First-principles data

crystal, symmetry, case, method, volume [Å³/atom], experiment
intermetallic AgCuAuSn, F-43m, -, DFT-PBEsol, 17, -
tetragonal BaNi2As2, I4/mmm, -1% uniaxial strain along [001], MACE-MPA-0 (machine-learned potential), 20, -
Cu2CdGeTe4, I-4, -, PET-OMAD-S (machine-learned potential), 28, -
WC-type TaC, -, -, DFT (LDA), 11, TaC (Fm-3m): volume = 11.04 Å³/atom (diffraction)
Hf3Si3N8, C2, -, MACE-MPA-0+D3(BJ) (machine-learned potential), 12, -
Si2GeSn, P3m1, -, DFT-PBEsol, 24, -
B2 RuAl, Pm-3m, -, DFT-PBE, 14, volume = 13.39 Å³/atom (diffraction)
titanium aluminum silicide Ti3AlSi, Pm-3m, -, DFT-PBEsol, 19, -
intermetallic MgAg2, Cmcm, under 12 GPa pressure, EAM (force field), 17, -
zirconium niobium phosphide ZrNbP, Pnma, -, DFT-PBEsol, 17, volume = 17.08 Å³/atom (diffraction)
CdZnSeTe, R3m, -, DFT-PBEsol, 28, -
intermetallic CoAl4, C2/m, under 10 GPa pressure, MACE-MPA-0 (machine-learned potential), 13, -